CdAgGaSe2S (P1); GW (G0W0@r2SCAN); calculated minimum direct band gap 1.052 eV
In4Ga2P3As3 (P3m1), under 3 GPa pressure; r2SCAN50; calculated minimum direct band gap 3.260 eV
chalcopyrite silver gallium selenide; hybrid DFT (HSE06); calculated minimum direct band gap 1.398 eV [experimental value: band gap 1.8 eV (powder, optical band gap)]
CdZn5S4Se2 (P3m1); DD-RSH-CAM+SOC; calculated minimum direct band gap 2.172 eV
K2NaTa3O9 (P-3m1); r2SCAN+D3(BJ)-ATM; calculated minimum direct band gap 2.908 eV
Rb2SrMgBi2 (P-4m2); PBE0; calculated minimum direct band gap 1.617 eV; Hill shear modulus 9.66 GPa; E_VRH 24.50 GPa; elastic modulus C11 34.60 GPa; elastic modulus C12 9.83 GPa; elastic modulus C13 10.61 GPa
Pb6SSe3Te2 (Pmm2); DFT (r2SCAN); calculated minimum direct band gap 0.606 eV
GaAl2P3 (Imm2), uniaxial strain ∥ [100]: +2%; DFT (r2SCAN); calculated minimum direct band gap 2.257 eV
In2SSe2 (Imm2); DD-PBE0; calculated minimum direct band gap 1.847 eV
Cu2CdSnSTe3 (Cm), at 2 GPa; hybrid DFT (HSE06); calculated minimum direct band gap 0.866 eV
GeSi5 (Imm2); LAK; calculated minimum direct band gap 1.649 eV
ScInN2 (I41/amd); hybrid DFT (HSE06); calculated minimum direct band gap 2.793 eV